Computed values

compound  symmetry  system  experiment  functional  remark  result
arsenic trioxide  No. 164  -  -  GGA-PBE  -  mean electron effective mass 0.30 electron masses
ordered Mg₀.₂₅Zn₀.₇₅O  No. 156  -3% uniaxial deformation along [0001], cell otherwise fixed  -  PET-MAD-S 1.6 (machine-learned potential)  -  energy relative to the unstrained cell 6.404 meV/atom; uniaxial stress, positive in tension -5.741 GPa
thallium carbonate  No. 12  -  -  HSE06@PBE  -  calculated smallest direct gap 3.737 eV
lead bismuth titanium oxide (PbBi₂TiO₆)  No. 146  under biaxial strain of -1% in the (0001) plane  -  GGA-PBEsol  -  lattice constant a 5.817 Å; lattice constant c 15.23 Å; density 8.586 g/cm³; mean distance to the nearest neighbour 2.090 Å; shortest distance from O to its first shell of neighbours 1.884 Å; longest distance from O to its first shell of neighbours 2.718 Å
PtSnS₃Se  No. 46  -  -  GGA-PBEsol  -  volume 22.6 Å³ per atom
zirconium molybdenum nitride (ZrMoN₂)  No. 187  under biaxial strain of -0.5% in the (0001) plane  -  r²SCAN  without LO-TO splitting  highest zone-center phonon frequency 621 cm⁻¹
hexagonal Ta5Si3  P63/mcm  +2% biaxial strain in the (0001) plane  unstrained Ta5Si3 (I4/mcm): volume 15.44 Å³/atom (diffraction)  GGA-PBE  -  volume 16.6 Å³ per atom
B3 aluminum phosphide  -  uniaxial strain ∥ [110]: +3.6%  -  r²SCAN  doubtful: the result may have an error that comes from the set-up or the analysis  mean electron effective mass 0.35 electron masses
lead zirconium tin selenide (Pb₂ZrSnSe₆)  No. 8  -  -  MACE-MPA-0 (machine-learned potential)  -  shear modulus (Hill average) 6.22 GPa; Young's modulus (Hill average) 16.29 GPa; Poisson's ratio (Hill average) 0.309; longitudinal speed of sound in a polycrystal 2.072 km/s; transverse speed of sound in a polycrystal 1.090 km/s; elastic Debye temperature 111.1 K
ordered Zr₀.₅Hf₀.₅O₂  No. 14  -  -  DFT-LDA  doubtful: it includes the strain energy of another functional's geometry  formation energy -3.86 eV per atom
manganese indium titanium oxide (MnIn₂TiO₆)  No. 187  uniaxial strain ∥ [11-20]: -3%  -  DFT-LDA  -  net magnetic moment 0.35 μB per atom
LiCa2Tl  Fm-3m  -  -  PBE+D3(BJ)  -  density of states within about 0.2 eV of the Fermi level 0.513 states/eV per atom; mean Fermi velocity 3.500 10⁵ m/s; shear modulus (Hill average) 21.65 GPa; Young's modulus (Hill average) 52.31 GPa; elastic constant C11 46.02 GPa; elastic constant C12 21.80 GPa
NbFeSb  F-43m  +4.5% uniaxial strain along [001], other dimensions held  -  PET-OMat-S (machine-learned potential)  -  energy relative to the unstrained cell 30.32 meV/atom; uniaxial stress, positive in tension 12.04 GPa
Li3Ag3Sn2  Pmm2  -  -  GGA-PBE  -  density of states within about 0.2 eV of the Fermi level 0.265 states/eV per atom; shear modulus (Hill average) 24.95 GPa; Young's modulus (Hill average) 64.50 GPa
Dy3AlN  Pm-3m  -  -  GGA-PBE  -  net magnetic moment 3.16 μB per atom
indium gallium phosphide (InGa₅P₆)  No. 156  -  -  vdW-DF  -  formation energy -0.37 eV per atom